{"formula": "Ti2Co3AlSn", "sg": "R3m", "xc": "PBE", "average volume per atom [Å³ per atom]": 14.4}
{"formula": "RbZn2GaAs3", "sg": "P42/mmc", "xc": "r2SCAN+rVV10", "average volume per atom [Å³ per atom]": 24.1}
{"formula": "LiCu2O3", "sg": "Immm", "xc": "r2SCAN", "average volume per atom [Å³ per atom]": 8.7}
{"formula": "ReZn", "sg": "R-3m", "xc": "r2SCAN", "average volume per atom [Å³ per atom]": 14.4}
{"formula": "Ag3VS4", "sg": "Pmn21", "xc": "r2SCAN+rVV10", "average volume per atom [Å³ per atom]": 21.6}
{"formula": "Bi2PtO4", "sg": "C2/c", "xc": "r2SCAN+rVV10", "average volume per atom [Å³ per atom]": 15.8}
{"formula": "Sr2MgCoO6", "sg": "Fm-3m", "xc": "r2SCAN", "average volume per atom [Å³ per atom]": 11.4}
{"formula": "LaRhPb", "sg": "P-62m", "xc": "PBE", "average volume per atom [Å³ per atom]": 24.4}
{"formula": "K4CaSb2", "sg": "P-4m2", "xc": "PBE", "average volume per atom [Å³ per atom]": 37.9}
{"formula": "Li3Nb3Se2S4", "sg": "P-62m", "xc": "HSEsol", "average volume per atom [Å³ per atom]": 16.5}
{"formula": "Na2MgSb2", "sg": "P4/mbm", "xc": "r2SCAN", "average volume per atom [Å³ per atom]": 28.0}
{"formula": "DyRh4In3", "sg": "P4/mmm", "xc": "r2SCAN", "average volume per atom [Å³ per atom]": 17.1}
{"formula": "BaGaSiH", "sg": "P-3m1", "lab value": "BaGaSiH (P3m1): volume 21.11 Å³/atom (diffraction)", "xc": "r2SCAN", "average volume per atom [Å³ per atom]": 20.9}
{"formula": "ordered TiCo2Sn0.5Si0.5", "sg": "R-3m", "xc": "r2SCAN", "average volume per atom [Å³ per atom]": 12.8}
{"formula": "ordered Na2Hg0.5Zn0.5In", "sg": "P-4m2", "case": "NM calculation", "xc": "r2SCAN", "average volume per atom [Å³ per atom]": 22.9}
{"formula": "Ti2CrSi6", "sg": "C222", "xc": "r2SCAN", "average volume per atom [Å³ per atom]": 13.2}
{"formula": "La3TaAs5", "sg": "P63/m", "case": "NM calculation", "xc": "r2SCAN", "average volume per atom [Å³ per atom]": 23.6}
{"formula": "L21 Pd2ZrAl", "xc": "r2SCAN", "average volume per atom [Å³ per atom]": 16.6}
{"formula": "V2BS", "sg": "P63/mmc", "xc": "PBE", "average volume per atom [Å³ per atom]": 11.6}
{"formula": "K9Mg8Sb7O30", "sg": "Cm", "xc": "r2SCAN+rVV10", "average volume per atom [Å³ per atom]": 14.3}
{"formula": "HgPSe3", "sg": "C2/c", "lab value": "volume 25.06 Å³/atom (diffraction)", "xc": "PBE", "average volume per atom [Å³ per atom]": 29.4}
{"formula": "tetragonal spinel nickel rhodite", "xc": "r2SCAN+U", "average volume per atom [Å³ per atom]": 10.9}
{"formula": "trirutile lithium hexafluorotitanate", "lab value": "volume 10.64 Å³/atom (diffraction)", "xc": "HSE06", "average volume per atom [Å³ per atom]": 10.8}
{"formula": "SrBC2I", "sg": "P21", "xc": "r2SCAN", "average volume per atom [Å³ per atom]": 19.7}